Simulation summary

Formula	Space group	Case	Theory	Remark	Result	observed
Y$_{2}$Ni$_{4}$GeP$_{3}$	P4mm	-	r²SCAN	-	E$_{f}$ -1.0 eV atom⁻¹	-
Rb$_{2}$S$_{3}$	Cmc2$_{1}$	-	r2SCAN+rVV10	-	G 10 GPa; modulus of elasticity 25 GPa	-
YbMnO$_{3}$	Pnma	-	HSE06	-	atomic volume 11 Å³ per atom	volume 11.02 Å³/atom (diffraction)
Hg2SnSe4	I-4	-	r2SCAN+rVV10	-	bulk modulus K 35 GPa	-
RhCu$_{8}$	I4/mmm	-	r2SCAN, at 300 K with vibrations	-	phonon-corrected volume V at 300 K from the r2SCAN meta-GGA 11.91 Å³ per atom	-
Fe2Co3Si	P-3m1	-	r²SCAN	-	maximum on-site magnetic moment 3.11 Bohr magnetons; μ_0M_s 1.89 T; Fermi-level spin polarization magnitude 34 %; energetic preference for ferromagnetism over the lowest-lying alternative ordering 108 meV per magnetic atom	-
ErRuGa3	Pm-3m	-	r²SCAN	-	E$_{f}$ -0.6 eV atom⁻¹	-
RbHgSb	P63/mmc	-	r2SCAN+rVV10	-	relative total energy ΔE of the half-Heusler structure 268 meV atom⁻¹	-
Ba$_{2}$CaSi$_{4}$P$_{6}$	P2$_{1}$/m	spin-restricted	r²SCAN	-	E$_{f}$ -0.8 eV atom⁻¹	-
AlVO$_{3}$	R$\bar{3}$	start: HSE06	spin-polarised G0W0 from HSE06	-	separation between the conduction band edge and the lowest unoccupied d level in G₀W₀ starting from HSE06 0.00 eV	-
Ba$_{2}$SeO$_{5}$	I4mm	-	diffusion Monte Carlo on cohesion (with LDA's fixed nodes, against r2SCAN)	-	DMC correction to E$_{coh}$ -0.09 eV atom⁻¹	-
CoP$_{3}$ skutterudite	-	-	r²SCAN	-	net magnetic moment μ 0.0 μB/atom	-
LaRh$_{3}$B$_{2}$	P6/mmm	-	r²SCAN	-	computed band gap E$_{g}$ 0.0 eV	band gap 0 eV (a metal, no gap)
KBiTe$_{2}$	R$\bar{3}$m	-	r2SCAN+rVV10	-	atomic volume 36 Å³ per atom	-
L10 TiIr	-	-	r²SCAN	-	calculated density 13.41 g cm⁻³; atomisation energy per atom 6.84 eV atom⁻¹; density of states at the Fermi level 0.932 per eV per atom	-
ZnNi2O3(O2)	C2/m	-	r²SCAN	the magnetic order is undecided	maximum on-site magnetic moment 1.18 Bohr magnetons; μ_0M_s 0.27 T; Fermi-level spin polarization magnitude 100 %; energetic preference for ferromagnetism over the lowest-lying alternative ordering 4 meV per magnetic atom	-
InAlO2	R-3m	-	HSE06	without spin-orbit coupling	computed band gap E$_{g}$ 0.0 eV	-
Sr$_{5}$Ga$_{2}$	C2/c	-	r²SCAN	-	calculated density 3.38 g cm⁻³; signed distance to the hull of all other phases (positive above) 13 meV atom⁻¹; atomisation energy per atom 2.38 eV atom⁻¹; density of states at the Fermi level 0.53 per eV per atom	-
Pt$_{2}$SnSb$_{3}$	P2$_{1}$	(100) surface	r²SCAN	-	surface energy 0.8 J/m²	-
Ni3VTe4	P-3m1	-	r²SCAN	-	maximum on-site magnetic moment 2.34 Bohr magnetons; μ_0M_s 0.10 T; Fermi-level spin polarization magnitude 71 %; energetic preference for ferromagnetism over the lowest-lying alternative ordering 5 meV per magnetic atom	-
BaCaPb	Pnma	-	r²SCAN	-	E$_{f}$ -0.8 eV atom⁻¹	-
infinite-layer SrFeO$_{2}$	-	(112) surface	r²SCAN	-	surface energy 0.9 J/m²	-
LiCaFeF6	P-31c	-	r2SCANh	-	E$_{f}$ -3.4 eV atom⁻¹	-
Cd2Sn2Sb3N	C2	-	r²SCAN	-	calculated density 6.07 g cm⁻³; signed distance to the hull of all other phases (positive above) 146 meV atom⁻¹; atomisation energy per atom 2.56 eV atom⁻¹; density of states at the Fermi level 0.01 per eV per atom	-
BaSrSiO$_{4}$	P2$_{1}$/m	-	AFQMC on cohesion (against r2SCAN)	-	AFQMC correction to the cohesive energy -0.05 eV atom⁻¹	-
Mn$_{5}$Co$_{3}$	P4/mmm	(104) surface	r²SCAN	-	vacuum work function 4.3 eV	-
Sc3MgC4	Immm	(112) surface	r²SCAN	-	vacuum work function 3.4 eV	-
alpha-Sr2VO4	I4/mmm	-	a test of r2SCAN+U's magnetic order (no splitting calculated)	not an altermagnet	average altermagnetic spin splitting (HSE06) 0.000 eV	-
Ag$_{3}$SbS$_{4}$	I$\bar{4}$2m	(101) surface	r²SCAN	perhaps lowered by a distortion	surface energy 0.3 J/m²	-
TcP$_{3}$	Pnma	-	HSE06	-	computed minimum direct energy gap 0.94 eV; computed band gap with SOC 0.90 eV	-
TiReSi	P$\bar{6}$2m	(11$\bar{2}$1) surface	r²SCAN	-	surface energy 2.7 J/m²	-
Mg$_{5}$Se$_{4}$S	R$\bar{3}$m	-	diffusion Monte Carlo on cohesion (with LDA's fixed nodes)	-	DMC cohesive energy 3.62 eV atom⁻¹	-